| crystal | symmetry | theory | cell volume per atom [A^3/atom] | measured |
|---|---|---|---|---|
| hexagonal MgB₂ | - | r2SCAN+D4 | 9.4 | volume 9.68 Å³/atom (diffraction) |
| NaOsO3 | Pnma | HSEsol | 10.6 | - |
| SrAuSi₃ | I4mm, #107 | MS2 | 19.1 | - |
| KZn₄(BO₃)₃ | P2/c, #13 | LAK | 12.9 | volume 12.70 Å³/atom (diffraction) |
| D022 TaAl₃ | I4/mmm, #139 | PET-OMat (a learned potential that was trained on PBE), at its own relaxed structure and not DFT's | 16.0 | volume 15.75 Å³/atom (293 K, diffraction) |
| PbBrF | P4/nmm | vdW-DF2 | 24.8 | volume 22.10 Å³/atom (diffraction) |
| monoclinic NaSbS₂ | C2/c, #15 | DFT (r2SCAN) | 24.3 | NaSbS2 (P-1): volume 23.95 Å³/atom (diffraction) |
| CsYTe₃O₈ | R3̄, #148 | DFT-PBE | 18.3 | volume 17.48 Å³/atom (298 K, diffraction) |
| cristobalite-type BPO₄ | - | vdW-DF3-opt2 | 10.4 | volume 10.38 Å³/atom (diffraction) |
| gahnite (ZnAl₂O₄) | - | DFT-PBE | 9.7 | volume 9.44 Å³/atom (diffraction) |
| Cs₂Cd₃Te₄ | Ibam, #72 | r2SCAN-L | 39.1 | volume 37.08 Å³/atom (diffraction) |
| Ba₂V₂Te₂O₁₁ | P2₁/m, #11 | PBE+D3 | 16.3 | volume 16.18 Å³/atom (293 K, diffraction) |